First-principles data

When Ni3Al3Ga (space group R-3m) is calculated with MACE-MPA-0 (machine-learned potential), the shear modulus (VRH average) is 59.73 GPa, the VRH Young's modulus is 156.8 GPa, the C11 is 234.9 GPa, the C12 is 102.4 GPa, the C13 is 80.65 GPa and the C33 is 259.9 GPa.

When a (110) slab of MnNi2Ga3 intermetallic (space group P4/mmm) (film thickness 7.7 Å) is calculated with r2SCAN, the workfunction is 4.65 eV.

We ran PBEsol on the (110) surface of AgCu9 (space group P4/mmm) (5.5 Å film) (remark: doubtful) and found that its electronic density of states near the Fermi level (within about 0.2 eV) is 0.310 states/eV per atom.

We ran SevenNet-l3i5 (machine-learned potential) on CuNi3Sn2Sb (space group Cm) (remark: without LO-TO splitting) and found that its top zone-centre optical mode is 245 cm-1.

When a neutral Cs vacancy (next to 3 F and 3 H) in Cs3H2F (space group P-3m1) (24-atom cell) is calculated with RS-DDH, the calculated ε(lowest unoccupied) − ε(highest occupied) is 0.000 eV, the net magnetic moment of the simulation cell (spin only) is 1 μ_B and the highest spin magnetic moment among all atomic sites is 0.083 μ_B.

When Y2Au intermetallic (space group Pnma) is calculated with r2SCAN, the lattice parameter a is 7.150 Å, the unit-cell edge length b is 4.974 Å and the length of lattice vector c is 8.919 Å. In experiments on it, a = 7.115, b = 4.933, c = 8.908 Å (293 K, diffraction, on the paper's own axes).

We ran r2SCAN on LaIr2Al3 intermetallic (space group Cmcm) and found that its lattice parameter a is 10.01 Å, its unit-cell edge length b is 7.902 Å and its length of lattice vector c is 5.603 Å.

When a (100) slab of ScPd7Ga2 intermetallic (space group I4/mmm) (film thickness 6.0 Å) is calculated with r2SCAN, the electronic density of states near the Fermi level (within about 0.2 eV) is 0.376 states/eV per atom.

We ran vdW-DF2 on the point defect Sb_S (site 1 of 6) in niobium tungsten molybdenum sulfide NbWMoS6 (space group P3m1) (substituted fraction x = 1/24) (remark: doubtful: it includes the strain energy of another functional's geometry) and found that its ΔE_sub is 2.85 eV.

We ran r2SCAN on HfMnPd6 intermetallic (space group P4/mmm) and found that its lattice parameter a is 3.952 Å and its length of lattice vector c is 7.873 Å.

We ran r2SCAN on a (100) slab of potassium sodium niobium selenide K2NaNbSe4 (about 12 Å thick, orientation given in the ordered crystal's axes, with tellurium in place of the outermost selenium) and found that its electron affinity is 4.30 eV.

We ran PBEsol on BaMgPt2Al (space group I-4m2) (remark: without LO-TO splitting) and found that its top zone-centre optical mode is 295 cm-1.

When CsHf2Br9 (space group P2/c) is calculated with HSE06, the lattice parameter a is 10.60 Å, the unit-cell edge length b is 7.286 Å, the length of lattice vector c is 13.53 Å and the lattice parameter β (conventional cell) is 114.6 deg.

We ran r2SCAN on Ta8V3Mo (space group I4mm) and found that its average volume per atom is 16.7 A^3/atom.

We ran HSE06+D3 on a sheet of WMoSSe3 (space group P21/m) (1 layer) and found that its cleavage energy is 0.36 J/m².

When a (100) slab of titanium niobium silicide TiNb2Si2 (space group P4/mbm) (film thickness 10.0 Å) is calculated with PET-MAD-S 1.6 (machine-learned potential), the specific surface energy is 2.88 J/m².

When the point defect As_N (site 2 of 8) in indium gallium aluminum nitride In5Ga2AlN8 (space group P3m1) (substituted fraction x = 1/24) is calculated with HSE06, the calculated maximum bandgap in the neighbourhood of the Fermi energy is 0.395 eV and the calculated ε(lowest unoccupied) − ε(highest occupied) is 0.395 eV.

When a (10-10) slab of Mg6AuBi2 intermetallic (space group P-62m) (film thickness 13.2 Å) is calculated with r2SCAN, the electronic density of states near the Fermi level (within about 0.2 eV) is 0.126 states/eV per atom.

We ran r2SCAN on SrCaSn intermetallic (space group P31m) and found that its lattice parameter a is 8.490 Å and its length of lattice vector c is 5.073 Å.

We ran HISS on the Sr2MnTeO6 (100) surface (space group I4/m) (film thickness 11.2 Å) (remark: not the ground state) and found that its calculated band gap is 2.38 eV.

When a (11-20) slab of lanthanum ruthenium aluminum oxide La2RuAlO6 (space group R-3) (film thickness 5.5 Å) is calculated with SevenNet-0 (machine-learned potential), the specific surface energy is 0.92 J/m².

When the point defect Fe_Pd in delafossite PdCoO2 (space group R-3m) (substituted fraction x = 1/7) is calculated with r2SCAN (remark: doubtful: the run may have ended in a false, metastable or unconverged electronic or spin state), the ΔE_sub is -0.38 eV.

We ran GAM on the silver chromium tin selenide AgCrSnSe4 (space group Imma) and found that its average volume per atom is 26.3 A^3/atom.

We ran HSE06 on the point defect Pd_Hf^{0} in HfPd4In3 intermetallic (space group I4/mmm) (relative to the pure elements, supercell of 32 atoms) (remark: doubtful: it includes the strain energy of another functional's geometry) and found that its formation energy E_f is 0.92 eV.

We ran WC on the point defect S_O (next to 3 Ni) in nickel zinc oxide Ni3Zn2O8 (space group C2/m) (6.25% S-doped) and found that its net magnetic moment of the simulation cell (spin only) is 2 μ_B and its highest spin magnetic moment among all atomic sites is 0.449 μ_B.

When delta-TaNO is calculated with vdW-DF2 (remark: doubtful: it includes the strain energy of another functional's geometry), the formation energy per atom is -2.10 eV per atom.

When the point defect v_P^{0} (site 3 of 4) in ordered Ta0.75Nb0.25P (space group Pmm2) (32-atom host supercell) is calculated with r2SCAN, the avg. 1NN radial relaxation around the defect (+ outward, − inward) is 0.010 Å and the greatest distance moved by any host atom is 0.061 Å.

When the hafnium zirconium nickel antimonide HfZrNi12Sb2 (space group I4/mmm) is calculated with TM, the electronic density of states near the Fermi level (within about 0.4 eV) is 0.555 states/eV per atom.

When the point defect As_S in Li2PbSnS2Se2 (space group C2) (substituted fraction x = 1/8) is calculated with SevenNet-0 (machine-learned potential), the ΔE_sub is 1.42 eV.

We ran r2SCAN on the iron nickel germanide Fe5Ni6Ge (space group Immm) (remark: without LO-TO splitting) and found that its top zone-centre optical mode is 291 cm-1.

We ran MACE-MPA-0 (machine-learned potential) on the calcium scandium copper selenide CaScCuSe3 (space group P2_1/m) and found that its average volume per atom is 22.4 A^3/atom.

When Sc5Sb4S (space group I4/mmm) is calculated with PET-MAD-S 1.6 (machine-learned potential), the B_0 is 68 GPa.